Task: estimate the DFT (PBEsol) result for YScIn₂N₄ [#10] (remark: without LO-TO splitting).
Answer: highest Γ-point phonon frequency 593 cm-1

Task: estimate the M05-2X result for MgPb₇SSe₇ [#156] (remark: doubtful: the cells may differ in a second way, such as a distortion that only some of them made, so their differences needn't come from the stated change).
Answer: calculated Eg 3.92 eV

Task: estimate the PET-OMat-S (machine-learned potential) result for Zr₅Mo [#12] (+2.4% biaxial strain in the (001) plane, other dimensions held).
Answer: strain energy 14.58 meV per atom and mean in-plane stress σ∥ (positive = tensile) 4.316 GPa

Q: What does hybrid DFT (HSE06) give for BaZrN₂ [#129]?
A: The calculated Eg is 2.07 eV.
Experimentally, it has a band gap of 1.97 eV (polycrystal, optical absorption edge).